First-principles data

Ag2SeO4 [Pnma] by DFT (r2SCAN) → V/N 14.3 Å³/atom [experimental value: Ag2SeO4 (Fddd): volume 14.60 Å³/atom (diffraction)]
Mo₆Al₄O₁₅ [R3̄c, #167] by r²SCAN+U → V/N 10.5 Å³/atom
Mg3(BO3)(OH)3 [P-6m2] by r²SCAN+rVV10 → V/N 13.4 Å³/atom [experimental value: Mg3(BO3)(OH)3 (P63/m): volume 8.27 Å³/atom (diffraction)]
Mg₃V₄P₆O₂₄ [P1̄, #2] by r²SCAN+U → V/N 11.0 Å³/atom
HfWO5 [Cc] by r²SCAN+rVV10 → V/N 12.5 Å³/atom
PaOs [Pm-3m] by DFT (r2SCAN) → V/N 20.2 Å³/atom
ThScMnO₅ [C2/m, #12] by r²SCAN+U → V/N 12.8 Å³/atom
Al₄CoFe₃ [I4/mmm, #139] by DFT (r2SCAN) → V/N 12.2 Å³/atom
ScGeBO₅ [P6₃/mmc, #194] by DFT (r2SCAN) → V/N 10.9 Å³/atom
CrWF7 [P-1] by r²SCAN+U+rVV10 → V/N 13.3 Å³/atom
In₂CuGeO₆ [Pmmn, #59] by DFT (r2SCAN) → V/N 11.5 Å³/atom
VTi₂Li₂N₅ [P1̄, #2] by DFT (r2SCAN) → V/N 10.7 Å³/atom
WNaN₂ [P6₃/mmc, #194] by DFT (r2SCAN) → V/N 11.1 Å³/atom
ScLa₃As₄ [P3̄m1, #164] by r²SCAN+rVV10 → V/N 27.1 Å³/atom
MoSr₂OS₃ [P1, #1] by DFT (r2SCAN) → V/N 21.5 Å³/atom
ScMgN [P3m1, #156] by DFT (r2SCAN) → V/N 16.8 Å³/atom
TeO₂ [P2₁/m, #11], ISPIN = 1 by r²SCAN+rVV10 → V/N 15.5 Å³/atom [experimental value: TeO2 (P41212): volume 14.70 Å³/atom (diffraction)]
Pt₅Fe₃ [Ibam, #72] by DFT (r2SCAN) → V/N 14.4 Å³/atom
Ru₆MnMo [P6̄m2, #187] by DFT (r2SCAN) → V/N 13.7 Å³/atom
Be₃HgO₄ [Cm, #8] by r²SCAN+rVV10 → V/N 9.6 Å³/atom
W3Ni [Cmmm] by DFT (r2SCAN) → V/N 14.6 Å³/atom
Cu3FeGa4O9 [P-6m2] by r²SCAN+U → V/N 11.0 Å³/atom
Sn₂AlCu [C2/m, #12] by DFT (r2SCAN) → V/N 24.4 Å³/atom
Cu₃SrO₃ [C2/m, #12] by DFT (r2SCAN) → V/N 12.9 Å³/atom